Simulation summary

TiV3C2N2 in I4/mmm, No. 139, fixed TiNb3C2N2 cell by HSE12s -> N(E) within ~0.2 eV of EF 0.486 states/eV per atom
Pb2S3 in R-3m, No. 166, fixed Sn2S3 cell by rVV10 -> N(E) within ~0.2 eV of EF 0.506 states/eV per atom
SrTiSb in I4/mmm, No. 139, fixed SrScSb cell by r²SCAN -> N(E) within ~0.2 eV of EF 0.544 states/eV per atom, spin polarization near the Fermi level 93.22 %, largest on-site spin moment 1.645 μ_B
Zr2BiSb in R3m, No. 160, -1.5% axial strain in the [0001] direction by PBEsol -> N(E) within ~0.2 eV of EF 0.290 states/eV per atom, mean Fermi velocity ⟨vF⟩ 3.035 10⁵ m/s, ΔE vs. the undeformed cell 1.098 meV atom⁻¹, stress along the uniaxial loading direction (positive for tension) -0.940 GPa
TiTa5 in C2/m, No. 12 by PBEsol -> N(E) within ~0.2 eV of EF 1.491 states/eV per atom
Mg2YSnN in P4/mmm by optB88-vdW -> N(E) within ~0.2 eV of EF 0.101 states/eV per atom
Co4PtNi in P6/mmm, at 3 GPa by r²SCAN -> N(E) within ~0.2 eV of EF 0.729 states/eV per atom, spin polarization near the Fermi level -64.37 %, largest on-site spin moment 2.090 μ_B
Al2Ge in P-3m1, No. 164 by BEEF-vdW -> N(E) within ~0.2 eV of EF 0.370 states/eV per atom, mean Fermi velocity ⟨vF⟩ 10.68 10⁵ m/s
body-centered tetragonal In, (100) in-plane biaxial strain of +1.5% by r²SCAN -> N(E) within ~0.2 eV of EF 0.404 states/eV per atom, mean Fermi velocity ⟨vF⟩ 16.41 10⁵ m/s, free-carrier plasma energy averaged over all directions 10.51 eV, orientation-averaged ρλ product 7.458 10⁻¹⁶ Ω m², average in-plane stress (σxx + σyy)/2 (tensile > 0) 1.027 GPa [observed: unstrained In (I4/mmm): plasma energy 10.9 eV (unrestricted Drude plus two-Lorentz fit)]
Ti3Cu in Pm-3n, No. 223, fixed Ti3Pd cell by r2SCAN+SOC (remark: doubtful: the average over energy may be far from the value at the Fermi level itself, and can even change the other way) -> N(E) within ~0.2 eV of EF 1.172 states/eV per atom
Fe2RuCd3 in P4/mmm, No. 123 by HSE06 -> N(E) within ~0.2 eV of EF 0.294 states/eV per atom, spin polarization near the Fermi level -10.07 %, largest on-site spin moment 3.122 μ_B
Sr2PdPtCd6 in Amm2, No. 38 by PBEsol (remark: doubtful) -> N(E) within ~0.2 eV of EF 0.513 states/eV per atom
AuZn5 in P-62m, No. 189, -1.5% biaxial strain in (0001), no Poisson relaxation by PBEsol+SOC -> N(E) within ~0.2 eV of EF 0.180 states/eV per atom
MnGaSi in I4/mmm, No. 139, (001) in-plane biaxial strain of -1% by SG4 -> N(E) within ~0.2 eV of EF 0.694 states/eV per atom, ΔE vs. the undeformed cell 2.633 meV atom⁻¹, average in-plane stress (σxx + σyy)/2 (tensile > 0) -3.149 GPa
trigonal BaSi2, -2.4% axial strain in the [0001] direction by r²SCAN -> N(E) within ~0.2 eV of EF 0.332 states/eV per atom, mean Fermi velocity ⟨vF⟩ 5.786 10⁵ m/s, ΔE vs. the undeformed cell 3.577 meV atom⁻¹, stress along the uniaxial loading direction (positive for tension) -1.658 GPa
WV3C4 in Amm2, No. 38, fixed WSi3C4 cell by r²SCAN -> N(E) within ~0.2 eV of EF 0.662 states/eV per atom
Zr2Ti3VO2 in Imm2 by PBEsol -> N(E) within ~0.2 eV of EF 0.663 states/eV per atom
VPd2Au in P4/mmm by PBEsol -> N(E) within ~0.2 eV of EF 0.844 states/eV per atom, mean Fermi velocity ⟨vF⟩ 4.260 10⁵ m/s
Hf2GeN in P63/mmc by rev-vdW-DF2 -> N(E) within ~0.2 eV of EF 0.352 states/eV per atom
Ti4ZrCu in P4/mmm, No. 123 by HSE06 -> N(E) within ~0.2 eV of EF 0.691 states/eV per atom
Sc2AsO2 in I4/mmm, No. 139 by HSE06 -> N(E) within ~0.2 eV of EF 0.108 states/eV per atom
HfPdAgAl in F-43m, No. 216, at 10 gigapascals by GAM -> N(E) within ~0.2 eV of EF 0.345 states/eV per atom, mean Fermi velocity ⟨vF⟩ 4.802 10⁵ m/s
WB4 in P63/mmc by LDA (VWN) -> N(E) within ~0.2 eV of EF 0.105 states/eV per atom
Cr2InB2 in Cmmm, No. 65, +4.5% axial strain in the [010] direction by PBEsol -> N(E) within ~0.2 eV of EF 0.710 states/eV per atom, ΔE vs. the undeformed cell 11.36 meV atom⁻¹, stress along the uniaxial loading direction (positive for tension) 7.349 GPa